{"compound": "Mg₇S₃Te₄", "space_group": "R3m", "method": "DFT (PBEsol)", "calculated band gap [eV]": 1.35}
{"compound": "C₄H₅NO₃", "space_group": "P2₁2₁2₁", "system": "pressurized to 2 GPa", "method": "GW (G0W0 from r2SCAN)", "calculated band gap [eV]": 7.24}
{"compound": "TiZrS₄", "space_group": "P2/m", "system": "(100) in-plane biaxial strain of +3%", "method": "TPSS", "calculated band gap [eV]": 0.56}
{"compound": "Pt₃RuNb₂Si₄", "space_group": "P4̄m2", "system": "pressurized to 15 GPa", "method": "LDA (VWN)", "calculated band gap [eV]": 0.00}
{"compound": "Ga₄Pb₄GeS₁₂", "space_group": "P4̄2₁c", "system": "(001) in-plane biaxial strain of +3.6%", "observed": "unstrained Ga4Pb4GeS12 (P-421c): band gap = 2.35 eV (optical spectrum)", "method": "DD-PBE0", "calculated band gap [eV]": 3.35}
{"compound": "RbAsF4", "space_group": "C2", "method": "OFR2", "calculated band gap [eV]": 4.75}
{"compound": "Cu₂BaP₂", "space_group": "P4/nmm", "system": "(001) in-plane biaxial strain of -1.5%", "method": "DFT (r2SCAN)", "calculated band gap [eV]": 0.00}
{"compound": "Al₃InP₃As", "space_group": "P3m1", "method": "hybrid DFT (HSE06)", "calculated band gap [eV]": 2.13}